Calculated properties

monoclinic Cd5HgS6 (Cm, monoclinic), neutral Cd vacancy (site 3 of 5), 24-atom cell by PBE (remark: doubtful) => net μ_spin per cell 0.331 Bohr magnetons, maximum site-projected spin moment 0.066 Bohr magnetons
CoCuAl, (100) film, about 7 Å thick, with Sn for the outermost Al by vdW-DF => D(E) averaged from about 0.2 eV below to about 0.2 eV above EF 0.870 states/eV per atom, spin polarisation near the Fermi level -18.64 %, maximum site-projected spin moment 1.302 Bohr magnetons
rhombohedral YScIn2N4 (R-3m, rhombohedral), substitutional Mg on the Sc site, 1 in 4 by PBEsol => substitutional energy 3.5 eV
zinc-blende cadmium sulphide (F-43m, cubic), neutral S self-interstitial, 32-atom cell by PBE+D3(BJ) => calculated largest energy gap near the Fermi level 0.837 eV, calculated gap between the highest occupied and lowest unoccupied levels 0.837 eV; vs experiment: undoped CdS (sphalerite, F-43m): band gap = 2.42 eV (298 K)
In3NPAs (P3m1), neutral P-on-N antisite, 24-atom cell by PBE => D(E) averaged from about 0.4 eV below to about 0.4 eV above EF 0.104 states/eV per atom
ferroelectric orthorhombic hafnia, (100) face, 10.5 Å film by HSE06@PBE => electron affinity 1.5 eV; vs experiment: HfO2 (phase not stated): electron affinity = 2.5 eV
monoclinic Hf2Sn2Se7S (Cm, monoclinic) by MACE-MPA-0+D3(BJ) (machine-learned potential) => G_Hill 17.30 GPa, Young's modulus E in the Hill approximation 42.29 GPa, highest phonon frequency at q = 0 for the cell used in the calculation 280.6 cm^-1, HfSnS4–HfSnSe4 mixing energy (P3m1 endmembers as reference) -8.768 meV atom⁻¹, νH 0.222
3R-WS2 (R3m) by PBE+D3(BJ) => calculated Eg 0.9 eV; vs experiment: optical gap = 2.07 eV (3R)
cubic CuRh2O4 by PBEsol => a-axis lattice constant 8.479 Å, mass density 7.265 g/cm^3, average nearest-neighbor distance ⟨dNN⟩ 2.006 Å, Cu–neighbour distance averaged over the 4 closest atoms 1.996 Å
thorite (thorium orthosilicate) by MACE-MPA-0 (machine-learned potential) => stiffness matrix element C44 57.01 GPa, νH 0.328, longitudinal sound velocity vl (polycrystalline) 6.048 km s⁻¹, isotropic aggregate VS 3.061 km s⁻¹, θD^el 426.1 K
Tl2O, N substituting for O in a sheet, 25% N by r2SCAN => separation of the outermost nuclei along the surface normal 3.083 Å, average distance from the impurity site to the 6 nearest atoms 2.545 Å, relative change in area per atom 2.036 %
orthorhombic WMoN2 (Imm2, orthorhombic), (100) face, 7.1 Å film by PBEsol => D(E) averaged from about 0.2 eV below to about 0.2 eV above EF 0.653 states/eV per atom
stannite-type copper zinc tin sulfide by HSEsol => calculated gap between the highest occupied and lowest unoccupied levels 0.941 eV
trigonal ScInSe3 (P3m1, trigonal), 2D slab, 2 layers by r2SCAN+D3(BJ) (remark: doubtful: the k-mesh, or the interpolation on it, may be too coarse) => work function 3.8 eV
rhombohedral Sb2SeTe2 (R3m, rhombohedral) by PBE+D3(BJ) => calculated Eg 0.2 eV; vs experiment: Sb2SeTe2 (alloy, R-3m): band gap = 0.38 eV (4.2 K, infrared transmission)
half-Heusler NiMnSb (F-43m, cubic) by PBEsol => D(E) averaged from about 0.2 eV below to about 0.2 eV above EF 0.244 states/eV per atom, mean Fermi speed 8.069 10⁵ m/s, maximum site-projected spin moment 3.616 Bohr magnetons; vs experiment: ordered moment = 3.79 μB (for Mn, 15 K, polarized neutron scattering)
tetragonal NbP (niobium phosphide) (I41md, tetragonal), (110) face, 5.9 Å film by PBEsol => work function 3.9 eV
trigonal BeMgO2 (P3m1, trigonal), neutral Be on the Mg site, 36-atom cell, from the pure elements by PBE => defect formation enthalpy ΔHf -0.5 eV
orthorhombic MgHf2O5 (Cmcm, orthorhombic), (010) face, 10.3 Å film by PBE => surface formation energy 1.6 J/m^2
cubic Cd4Te3Se (P-43m, cubic) by PET-MAD-S 1.6 (machine-learned potential) => highest phonon frequency at q = 0 for the cell used in the calculation 156.7 cm^-1, CdSe–CdTe mixing energy (F-43m endmembers as reference) 9.228 meV atom⁻¹
orthorhombic Ta2WMo2 (Fmmm, orthorhombic) by PBEsol => formation enthalpy -0.1 eV per atom
3C-gallium(III) phosphide, (110) face, 9.6 Å film by SevenNet-0 (machine-learned potential) => surface formation energy 0.7 J/m^2; vs experiment: surface energy = 1.9 J/m² (zinc-blende, (110) face)
Hf3InN4 (Pm-3m), Sc substituting for Hf, 1 in 24 by r2SCAN (remark: doubtful) => substitutional energy -1.3 eV
monoclinic InAlO3 (C2/m, monoclinic) by LDA => cell volume per atom 11 A^3/atom
hexagonal MoRu3 (P63/mmc, hexagonal), (0001) face, 4.3 Å film by PET-MAD-S 1.6 (machine-learned potential) => surface formation energy 2.5 J/m^2
orthorhombic germanium monosulfide, 2D slab, 3 layers by PBEsol => VBM depth below vacuum 4.9 eV; vs experiment: GeS (orthorhombic (GeS-type, Pnma)): ionisation energy = 5.7 eV (photoemission)
monoclinic Bi2Sb2S3Te2Se (Cm, monoclinic) by PBE+D3(BJ) => Te–neighbour distance averaged over the 2 closest atoms 2.888 Å, Se–neighbour distance averaged over the 2 closest atoms 2.846 Å
rhombohedral AsI3 (arsenic(III) iodide) (R-3, rhombohedral) by LDA => formation enthalpy -0.6 eV per atom; vs experiment: formation enthalpy = -58.2 kJ/mol (D0_5, trigonal, 298 K)
AlGaAs2 (P3m1), (11-20) surface, 8.0 Å film by PBEsol => surface formation energy 0.7 J/m^2
rhombohedral Cd2SSe (R-3m, rhombohedral), substitutional Cl on the S site, 1 in 7 by PBEsol => a-axis lattice constant 3.923 Å, c 19.16 Å, average distance from the impurity site to the 6 nearest atoms 2.886 Å, ΔV_atom/V_atom 1.140 %
tetragonal PNbS4 (I-4, tetragonal), (100) face, 8.4 Å film by revPBE (remark: doubtful: it includes the strain energy of another functional's geometry) => surface formation energy 0.1 J/m^2
orthorhombic Ti2CrN3 (Immm, orthorhombic), (001) face, 17.5 Å film by PBEsol => magnetization M 0.3 μ_B/atom